DFT results

crystal, symmetry, system, lab value, theory, result
Ni3Ag5, Cmmm, -, -, EAM (force field), bulk modulus 121 GPa
Rb2SbF5 (rubidium pentafluoroantimonate), "Cmcm, #63", "(001) surface plane, 16.9 Å film", -, r²SCAN, electron affinity 1.42 eV
CoCrS2Br2, "P21/m, #11", "two-dimensional structure, 2 layers", -, vdW-DF, ionization potential 5.65 eV
Ca4In2O, "I41/amd, #141", "Ca-site Sr (SrCa) (13-fold site), 1 in 16", -, r²SCAN, lattice constant a 4.935 Å; lattice constant c 27.82 Å; mean distance from the doped site to its nearest neighbour 2.492 Å; change in volume per atom 1.366 %
SrCaPd2O6, Amm2, -, -, r²SCAN, mean distance from Sr to its 8 nearest neighbours 2.529 Å
W2Mo2Co, "Cm, #8", -, -, HSE06, net moment 0.48 μB per atom
SrCaZnP2 (010) surface, "Cmc21, #36", 8.0 Å film, -, HSE06, ionization potential 2.73 eV
Sn5PbO8, P-1, -, -, rev-vdW-DF2, volume 17.4 Å³ per atom
Rb2Co2NiS4, "Fmmm, #69", "Ni-site Pd (PdNi), 1 in 4", -, r²SCANh, net spin moment of the cell 8 μB
Cd4ZnSeTe4 (010) surface, "Cm, #8", 6.7 Å film, -, r²SCAN, electron affinity 3.63 eV
GeBi4Te7, "P-3m1, #164", "Ge-site Ru (RuGe), 1 in 4", "undoped GeBi4Te7 (layered, alternating Bi2Te3 quintuple and GeBi2Te4 septuple layers, PbBi4Te7 type, P-3m1): band gap 0.17 eV (single crystal, 23 K, ARPES)", PBEsol, computed widest gap near the Fermi level 0.335 eV; computed gap between filled and empty levels 0.335 eV
GeSiO4, Cmmm, "(010) surface, 15.3 Å film", -, HSE06, mean distance to the nearest neighbour 1.791 Å; distance between the film's outermost nuclei 14.56 Å; shortest distance between two atoms 1.687 Å